Calculated properties

ordered Rb1.5Cs0.5AgBi (space group Pm) by DFT-PBEsol -> elastic Debye temperature 106.0 K
cobalt palladium silicide (CoPdSi2) (space group P4mm) by DFT (LDA) -> lowest optical phonon at the zone centre (negative if imaginary) 161.1 cm⁻¹
Hf2Ti2Al3 (space group P6/mmm), -1.5% uniaxial strain along [1-100] by PBEsol+DMFT -> largest lasting moment of a d shell in the paramagnet 0.189 μB, largest instantaneous moment of a d shell 1.635 μB, mass enhancement of the quasiparticles 1.146
Au8In2SnPbSb4 (space group Cmmm) by DFT-r2SCAN -> formation energy -0.09 eV/atom
manganese(II) carbodiimide (space group P63/mmc) by evGW0@r2SCAN (remark: not the ground state) -> calculated band gap 3.63 eV; vs measured: MnCN2 (R-3m): band gap 3.4 eV (powder, 295 K, N K-edge X-ray emission and absorption)
GaSr2O3Br (space group P4/nmm), under 9 GPa pressure by PET-OMat-S (machine-learned potential) -> volume 15.3 Å³/atom
ordered AgPdSb0.5As0.5 (space group P4mm), at the lattice parameters of Rh2Pd2SbAs by HISS -> density of states within about 0.2 eV of the Fermi level 0.346 states/eV per atom
ordered Ir2Mg0.5Zn0.5Al (space group I4/mmm) by PET-MAD-S 1.6 (machine-learned potential) -> formation energy -0.69 eV/atom